DFT results

RhCuAl4 (I422, tetragonal), uniaxial strain ∥ [001]: +2% / PBEsol / volume: 15.1 Å^3/atom
Cs2AgSbI6 (P4/mmm, tetragonal), P = 2 GPa / PET-OMat-S (machine-learned potential) / volume: 41.2 Å^3/atom
Mg2TiGeO6 (R3, rhombohedral), -3% (0001) biaxial strain / PBE (remark: doubtful: the differences between the cells may be largely numerical noise or rounding) / conduction-band effective mass: 1.61 m_0
211 MAX phase Zr2AlC, P = 3 GPa / PBE / volume: 17.0 Å^3/atom
Bi2AlFeO6 (R3, rhombohedral), uniaxial strain ∥ [0001]: +3% / MACE-MPA-0 (machine-learned potential) (remark: not the ground state) / E_strain: 5.197 meV atom⁻¹ / σ (uniaxial, tension positive): 4.367 GPa
Pb3Ge5 (C222) / r²SCAN / formation energy: 0.30 eV per atom
InTe, sheet / PBEsol / harmonic average of the effective mass of holes over crystal directions: 0.819 m_0
ilmenite ZnSnO3, +0.5% (0001) biaxial strain / PBEsol / lowest optical phonon frequency at Γ (imaginary shown as negative): 113.5 cm-1
InAl3B2N6 (Cm, monoclinic) / r2SCAN+rVV10 / calculated electronic band gap: 1.41 eV
SrHfTe6, sheet, +4% biaxial strain in its plane / r²SCAN / density of states within about 0.2 eV of the Fermi energy: 0.461 states/eV per atom
SnO2 (Fd-3m, cubic) / SevenNet-l3i5 (machine-learned potential) / volume: 29.8 Å^3/atom; vs measured: SnO2 (P42/mnm): volume = 11.91 Å³/atom (diffraction)
LaFeO3 (R-3c, rhombohedral), P = 12 GPa / PBEsol / change in cell volume: -5.681 %